DFT results

| Formula | Symmetry | Case | Functional | Remark | Result | experimental value |
|---|---|---|---|---|---|---|
| monoclinic ScMnBr5 | C2/c, No. 15 | - | DFT (PBEsol) | - | energy of formation -1.4 eV/atom | - |
| tetragonal Cd2TiO4 | P4_322, No. 95 | - | r2SCAN meta-GGA | - | volume 13 Å³/atom | - |
| tetragonal Sc4Pd4SnPb | P4/mnc, No. 128 | - | r2SCAN meta-GGA | - | density 8.018 g/cm³; mean distance to the nearest neighbour 2.805 Å; lattice constant a 7.622 Å; lattice constant c 6.640 Å | - |
| trigonal Pr2O2S | P-3m1, No. 164 | - | MS-B86bl | doubtful: the cell isn't fully relaxed | volume 19 Å³/atom | - |
| rhombohedral Mn3Pt2Fe3 | R-3m, No. 166 | - | HSE06 hybrid DFT | not the ground state; doubtful: the run may have ended in a false, metastable or unconverged electronic or spin state | net moment 2.2 μB/atom | - |
| TaTe2 | Pa-3 | - | OFR2 | - | density of states within about 0.4 eV of the Fermi level 1.214 states/eV per atom | - |
| tetragonal Na2ZnSnSe4 | I-42m, No. 121 | - | AM05 | - | calculated band gap 1.4 eV | - |
| Zn5Se4Te | I4/mmm | - | MACE-MPA-0 (machine-learned potential) | - | shear modulus (Hill average) 33.06 GPa; Young's modulus (Hill average) 84.48 GPa; elastic constant C11 108.1 GPa; elastic constant C12 41.06 GPa; elastic constant C13 41.71 GPa; elastic constant C33 105.0 GPa | - |
| C8H10N14O4 | P-1 | +2% biaxial strain in the (001) plane | HSE06+D3 | - | lattice constant a 5.479 Å; lattice constant b 6.994 Å; lattice constant c 10.31 Å; density 1.655 g/cm³; mean distance to the nearest neighbour 1.176 Å; shortest distance from H to its first shell of neighbours 1.015 Å | - |
| C4H9NO4S | Pc | - | HLE16 | - | calculated smallest direct gap 4.663 eV | - |
| rhombohedral BaPd4O8 | R-3m, No. 166 | - | HISS+SOC | doubtful | calculated smallest direct gap 0.729 eV | - |
| MgRhCo2C | P4/mmm | +1.5% biaxial strain in the (001) plane | r2SCAN meta-GGA | doubtful | energy relative to the unstrained cell 5.707 meV/atom; mean in-plane stress, positive in tension 5.365 GPa | - |
| CrRu5Si4 | P4/mmm | - | r2SCAN meta-GGA | not the ground state | lattice constant a 2.914 Å; lattice constant c 14.80 Å; density 8.849 g/cm³; mean distance to the nearest neighbour 2.506 Å | - |
| monoclinic ScLaSe3 | P2_1/m, No. 11 | - | DFT (PBEsol) | - | calculated band gap 0.7 eV | - |
| cubic CrPt2Sn | Fm-3m, No. 225 | - | PBEsol+SOC | not the ground state | density of states within about 0.2 eV of the Fermi level 0.643 states/eV per atom; largest spin moment on one atom 3.212 μB; largest orbital moment on one atom, in size 0.037 μB | - |
| monoclinic C10H8As3O6Nb | C2, No. 5 | - | HISS | - | mean electron mass 0.89 m_e | - |
| trigonal HgZn7S6Se2 | P3m1, No. 156 | - | Stillinger-Weber (force field) | - | volume 21 Å³/atom | - |
| hexagonal Sc3CoAl | P6_3/mmc, No. 194 | - | MACE-MPA-0 (machine-learned potential) | - | energy of formation -0.2 eV/atom | - |
| orthorhombic NpAs2 | Cmce, No. 64 | - | DFT (PBEsol) | - | volume 20 Å³/atom | NpAs2 (P4/nmm): volume = 20.95 Å³/atom (diffraction) |
| tetragonal Sc2Ti2MoAl3 | I-4m2, No. 119 | - | DFT (PBEsol) | - | energy of formation -0.3 eV/atom | - |
| RhPd | I41/amd | +3% uniaxial strain along [001], other dimensions held | DFT (PBEsol) | - | density of states within about 0.2 eV of the Fermi level 1.805 states/eV per atom; mean Fermi velocity 2.956 10⁵ m/s; energy relative to the unstrained cell 13.09 meV/atom; uniaxial stress, positive in tension 9.710 GPa | - |
| monoclinic Al5Ga3Sb4As4 | Cm, No. 8 | - | r2SCAN meta-GGA | - | volume 27 Å³/atom | - |
| trigonal PoBiBr | P3m1, No. 156 | +2% uniaxial deformation along [11-20] | HSE06+D3 | - | mean transverse strain -0.569 % | - |
| TaTiWMo5 | I4mm | - | DFT (PBEsol) | - | density of states within about 0.2 eV of the Fermi level 0.535 states/eV per atom | - |